Simulation summary

Compound; Symmetry; Case; Theory; Remark; Result; experiment
Ir2Rh2TaTiZn2; P-4m2; 2/2 superlattice; DFT-PBEsol; -; volume 14.1 Å³ per atom; -
AgAuLa2O4; P2; 2/2 superlattice; DFT-PBEsol; -; formation energy -2.23 eV per atom; -
BCCr4; P4/nbm; 1/1 superlattice; DFT-HSE06; -; volume 8.8 Å³ per atom; -
CsH2RbTe2; Pm; 1/1 superlattice; DFT-HSE06; -; volume 38.7 Å³ per atom; -
BiCaCu; F-43m; -; DFT-PBEsol; -; "density of states within about 0.4 eV of the Fermi level 0.098 states/eV per atom; shear modulus (Hill average) 34.16 GPa; Young's modulus (Hill average) 84.85 GPa; elastic constant C11 107.3 GPa; elastic constant C12 28.49 GPa; elastic constant C44 31.05 GPa"; -
Al2Mg2Si; P2/m; -; DFT-r2SCAN; -; density of states within about 0.4 eV of the Fermi level 0.354 states/eV per atom; -
Cd2N3Ta; Cmc21; -; DFT-r2SCAN; -; volume 15.5 Å³ per atom; -
CuPdSe4; P2/m; -; DFT-PBEsol; -; "density of states within about 0.4 eV of the Fermi level 0.460 states/eV per atom; shear modulus (Hill average) 28.77 GPa; Young's modulus (Hill average) 72.05 GPa; highest zone-centre vibration of the computed cell 245.3 cm⁻¹; Poisson's ratio (Hill average) 0.252; longitudinal speed of sound in a polycrystal 3.509 km/s"; -
As2PY3; I4/mmm; -; TPSS; doubtful: it includes the strain energy of another functional's geometry; formation energy -1.69 eV per atom; -
L21 AlCo2Nb; -; -; MACE-MPA-0 (machine-learned potential); -; formation energy -0.41 eV per atom; -
AuCsSe; Cmcm; -; DFT-r2SCAN; -; volume 36.9 Å³ per atom; volume 35.34 Å³/atom (diffraction)
GeP; -; sheet, two layers, parallel, P over P; DFT (LDA); -; calculated band gap 0.79 eV; -
Mo2C; P-3m1; -; MACE-MPA-0 (machine-learned potential); -; bulk modulus 275 GPa; Mo2C (phase not stated): bulk modulus 307 GPa
Co3Cu2Ni3; Pmm2; 1/1 superlattice; DFT-PBEsol; -; calculated band gap 0.00 eV; -
AuCd2In2Rh; P4mm; 1/1 superlattice; DFT (LDA); -; density of states within about 0.4 eV of the Fermi level 0.488 states/eV per atom; -
CHf4; Pm-3m; -; DFT-PBEsol; -; volume 18.3 Å³ per atom; -
LaPt2Ga2; P4/nmm; -; DFT-PBEsol; -; calculated band gap 0.00 eV; -
Ba2Ca2CdMg3; Cmm2; 2/2 superlattice; r2SCAN+SOC; -; formation energy -0.11 eV per atom; -
RhSr2; Fm-3m; -; DFT-PBEsol; -; formation energy -0.07 eV per atom; -
BiKSTe; P21/m; -; DFT-HSE06; -; calculated band gap 1.71 eV; -
A15 GeTa3; -; -; SCAN+rVV10; -; calculated band gap 0.00 eV; band gap 0 eV (A15 (Cr3Si type), a metal, no gap)
CoRu3Sc2; R-3m; -; optB88-vdW; doubtful: it includes the strain energy of another functional's geometry; formation energy -0.41 eV per atom; -
HfSi2W2Zr; Fmm2; -; DFT-PBEsol; -; formation energy -0.49 eV per atom; -
CoGe2; I4/mcm; -; DFT-HSE06; -; calculated band gap 0.00 eV; CoGe2 (phase not stated): band gap 0 eV (metallic, no gap)